DFT results

At the r²SCAN level, a neutral Ba vacancy defect (Vac_{Ba}) in Ba2CaMoO6 (space group No. 12) (calculated in a cell of 30 atoms) shows a calculated maximum gap around the Fermi energy of 2.047 eV and a calculated E_LUMO − E_HOMO of 0.000 eV. At the HSE level, the (110) surface of Ba4SbBr5 (space group No. 12) (4.7-Å-thick slab) shows a calculated minimum direct band gap of 1.558 eV. At the PBEsol+SOC level, MnPt3O8 (space group No. 166) (remark: not the ground state) shows a largest atomic spin magnetic moment of 2.809 μ_B and a maximum magnitude of the site-projected orbital moment of 0.026 μ_B. At the GGA-PBEsol level, Co2ZnAl3 (space group P4/mmm) shows a V/N of 12.4 Å3/atom. At the r²SCAN level, a Bi dopant on a Sb site (Bi_{Sb}) (3-fold site) in BaSb3 (space group No. 12) (sublattice concentration 1/24) shows a ΔE_sub of 0.15 eV. At the HSE level, the (010) surface of La5NS4 (space group No. 166) (7.9-Å-thick slab) shows a density of states N(E) averaged over approximately EF ± 0.2 eV of 0.485 states/eV per atom. At the HSE level, Ba4SiCl4 (space group No. 12) shows a minimum distance between any two atoms of 3.149 Å. According to GGA-PBEsol, Ni2Cu3Al3 (space group No. 189) has a frequency of the lowest Γ-point optical mode (negative values denote imaginary frequencies) of 85.29 1/cm. According to GGA-PBEsol, a Sn dopant on a Co site (Sn_{Co}) (12-fold site) in Co2Al5 (space group No. 194) (sublattice concentration 1/8) has a density of states N(E) averaged over approximately EF ± 0.4 eV of 0.387 states/eV per atom. According to HSE, a Gd dopant on a Ba site (Gd_{Ba}) in Ruddlesden-Popper Ba2ZrO4 (sublattice concentration 1/10) (remark: doubtful: it includes the strain energy of another functional's geometry) has a ΔE_sub of 1.25 eV. At the HISS level, the (100) surface of Pt2ZnGa2 (space group No. 127) (10.4-Å-thick slab) shows a calculated band gap of 0.00 eV. At the GGA-PBEsol level, Zn4SSeTe2 (space group No. 121) shows an E_f of -0.53 eV per atom. According to GAM, Ba6Mo3WO18 (space group No. 146) (remark: doubtful: it includes the strain energy of another functional's geometry) has an energy of mixing ΔE_mix (reference states: Ba3W2O9 and Ba3Mo2O9, both in space group R-3c) of -0.752 meV atom⁻¹. According to MACE-MPA-0 (machine-learned potential), SrAl2Ge2O8 (space group No. 147) has a c44 of 26.68 GPa, an isotropic Poisson ratio (VRH) of 0.313, an isotropic aggregate VP of 5.995 km/s, a polycrystalline transverse sound velocity of 3.127 km/s and a θD from elastic constants of 421.2 K. According to rev-vdW-DF2, a neutral Ge vacancy (site 1 of 7) in Ge7S2Te5 (space group Cm) (56-atom cell, from the pure elements) (remark: doubtful: it includes the strain energy of another functional's geometry) has a formation enthalpy of 0.74 eV. At the HSE06+D3 level, a 2D form of CaHI (space group No. 129) (2-layer) shows a VBM depth below vacuum of 7.15 eV. At the mBEEF level, Al substituting for Mg in MgNiAu6 (space group P4/mmm) (1 in 4) (remark: doubtful: the cell isn't fully relaxed) shows a density of states N(E) averaged over approximately EF ± 0.4 eV of 0.450 states/eV per atom. At the GGA-PBEsol level, the (11-20) surface of Hf2GaN (space group No. 160) (6.3-Å-thick slab) shows a surface energy γ of 2.09 J m⁻². According to r²SCAN+SOC, the (001) surface of HfTaC2 (space group No. 129) (9.0-Å-thick slab) has an electron work function of 3.32 eV. According to HSE, the (001) surface of WInO4 (space group No. 14) (10.6-Å-thick slab) has a VBM depth below vacuum of 6.47 eV. At the r²SCAN+D3(BJ)-ATM level, Ru7SSi8 (space group P1) (middle pair) (remark: doubtful: a label or description may not fit the structure that was computed) shows a pair interaction energy (negative = attractive) of -0.978 eV. At the HSE level, the (010) surface of KGeF2Cl (space group No. 11) (5.9-Å-thick slab) shows a surface energy γ of 0.10 J m⁻². According to GGA-PBEsol, Sc4CdZnO8 (space group F-43m) has a calculated maximum gap around the Fermi energy of 3.033 eV and a calculated E_LUMO − E_HOMO of 3.033 eV. At the r²SCAN level, a Re dopant on a W site (Re_{W}) in WGe2 (space group No. 139) (sublattice concentration 1/9) shows a cell parameter a of 3.317 Å, a unit cell dimension c of 8.190 Å, an average of the 10 shortest interatomic distances from the doping site of 2.713 Å and a relative change in mean atomic volume of -0.281 %. Experimentally, bulk AgFeO2 (3-layer polytype, R-3m) has an optical gap of 1.82 eV (powder, diffuse reflectance). According to HSE, the (001) surface of AgFeO2 (space group No. 15) (9.9-Å-thick slab) (remark: doubtful) has a calculated band gap of 2.18 eV. At the MACE-MPA-0 (machine-learned potential) level, V2RhC (space group No. 160) shows a c44 of 60.01 GPa, an isotropic Poisson ratio (VRH) of 0.326, an isotropic aggregate VP of 6.394 km/s, a polycrystalline transverse sound velocity of 3.250 km/s and a θD from elastic constants of 475.4 K. According to optB88-vdW, the (11-20) surface of CaCu3 (space group R-3m) (4.1 Å film) has an electron work function of 3.78 eV. At the PET-OMat-S (machine-learned potential) level, a Fe dopant on a Ru site (Fe_{Ru}) in Ta3Ru (space group No. 225) (sublattice concentration 1/8) shows a ΔE_sub of 0.97 eV. At the r²SCAN+D3(BJ) level, a 2D form of Zr2Sn3S7Se3 (space group No. 8) (layer number N = 1) shows an E_f of -0.95 eV per atom. According to r²SCAN+D3(BJ), Lu3Sb3TeO12 (space group No. 1) has an energy of mixing ΔE_mix (reference states: Sb6TeO12 and Lu6TeO12, both in space group R-3) of 39.80 meV atom⁻¹. At the HSE level, the (100) surface of MgLaRhGe2 (space group No. 119) (6.2-Å-thick slab) shows a density of states N(E) averaged over approximately EF ± 0.2 eV of 0.442 states/eV per atom. According to WC, the (110) surface of Cs2KIrF6 (space group No. 225) (12.8-Å-thick slab) has a calculated minimum direct band gap of 1.950 eV.